First-principles data

* Mo4 S5 Se2 Te1 in #8: optB88-vdW volume 20.9 A^3/atom
* Na2InAlSe4 in I-4: WC volume 28.0 A^3/atom
* V2Pd in Cmcm: DFT (PBEsol) E_form -0.13 eV atom⁻¹
* Co5 Cu1 In6 in #65: hybrid DFT (HSE06) (remark: doubtful) E_form 0.04 eV atom⁻¹
* Au2 Ga2 Hf1 Mg2 in #166: PET-MAD-S 1.6 (machine-learned potential) E_form -0.46 eV atom⁻¹
* PNO in Cc: DFT (r2SCAN) theoretical direct band gap 6.327 eV
* Cr1 Cs1 H6 Mg1 Rb1 in #156, magnetic moments reversed on every other (0001) plane: hybrid DFT (HSE06) theoretical energy band gap 2.07 eV
* Al2 Cd2 Se1 Te4 in #164: PET-OMat-S+D3(BJ) (machine-learned potential) VRH shear modulus G 12.28 GPa, E_Hill 32.92 GPa, elastic stiffness c11 60.05 GPa, elastic stiffness c12 31.38 GPa, elastic stiffness c13 19.43 GPa, elastic stiffness c33 52.33 GPa
* Br1 Cl2 Rb1 in #166, -2% (0001) biaxial strain: evGW@r2SCAN theoretical direct band gap 6.472 eV
* Al1 As3 Ga4 N2 in #160, at p = 15 GPa: DFT (PBEsol) density of states within about 0.2 eV of the Fermi energy 0.096 states/eV per atom
* Pt5ZnSi in P4/mmm: DFT (r2SCAN) (remark: doubtful) density of states within about 0.2 eV of the Fermi energy 0.579 states/eV per atom
* Ag2 Br4 K1 Rb5 in #12, -2.25% [100] uniaxial strain: hybrid DFT (HSE06) lattice parameter along the a axis 8.446 Å, unit cell dimension b 15.20 Å, c 8.711 Å, mass density 3.165 g/cm³, average nearest-neighbour interatomic distance 3.460 Å, distance from rubidium to the closest atom in its first coordination shell 3.449 Å
* Cs4RbAuO2Se in P4/mmm: hybrid DFT (HSE06) (remark: doubtful) hole effective mass (harmonic mean over directions) 1.766 m0
* face-centered cubic Ar, at p = 4 GPa: r2SCAN+rVV10 (remark: doubtful) hole effective mass (harmonic mean over directions) 1.537 m0
* Au1 Cu1 Y4 Zn2 in #25: hybrid DFT (HSE06) (remark: doubtful: it includes the strain energy of another functional's geometry) E_form -0.50 eV atom⁻¹
* Cs2GeCl3Br in I4mm: MACE-MPA-0 (machine-learned potential) E_form -1.60 eV atom⁻¹
* Br1 Ga2 I1 in #12: MS-B86bl electron band mass 0.15 m0
* Pd2NiSn4 in R-3m: rev-vdW-DF2 theoretical energy band gap 0.00 eV
* pyrite-type SiO2: DFT (r2SCAN) theoretical direct band gap 5.374 eV; vs lab value: SiO2 (P42/mnm): optical gap 8.75 eV (single crystal, 290 K, optical absorption threshold)
* WNbO4 in I41md: revTPSS density of states within about 0.4 eV of the Fermi energy 0.330 states/eV per atom
* Ba2 Se1 Te1 in #123: hybrid DFT (HSE06) theoretical direct band gap 1.685 eV
* Cd7 S5 Se1 Te1 in #160, at p = 1.5 GPa: DFT (PBEsol) volume 20.7 A^3/atom
* TiNb2Al in P42/mmc: PET-OMat-S (machine-learned potential) (remark: without LO-TO splitting) highest optical phonon frequency at Γ 291 1/cm
* V5Ge in Cmmm: DFT (PBEsol) density of states within about 0.2 eV of the Fermi energy 0.923 states/eV per atom
* Al5 Ga1 Mn2 in #55: hybrid DFT (HSE06) (remark: not the ground state) volume 15.9 A^3/atom
* Lu1 N2 Y1 in #164, at p = 16 GPa: MACE-MPA-0 (machine-learned potential) volume 13.0 A^3/atom
* Co1 Ni2 Rh1 Ru2 in #8, at p = 16 GPa: DFT (r2SCAN) density of states within about 0.4 eV of the Fermi energy 1.124 states/eV per atom, spin polarization near the Fermi level -7.88 %, highest spin moment of any atom 1.927 μB
* MnNi6Zn in P-6m2, -1.2% uniaxial strain along [1-100]: DFT (r2SCAN) mean ε_trans 0.360 %
* α-Zn3P2, -2% (001) biaxial strain: DFT (r2SCAN) volume 17.9 A^3/atom; vs lab value: unstrained Zn3P2 (P42/nmc): volume 18.59 Å³/atom (diffraction)
* Cu5 W1 in #38: DFT (PBEsol) volume 12.3 A^3/atom
* Mg2 Sb3 V1 in #63: PBEsol+DMFT largest screened d-shell local moment in the paramagnetic phase 0.654 μB, largest instantaneous d-shell magnetic moment 2.144 μB, quasiparticle mass enhancement 1/Z 1.439
* Mg3 O8 Si2 Sn1 in #12, +2% equibiaxial strain in (100), other strain components zero: DD-RSH-CAM theoretical direct band gap 4.778 eV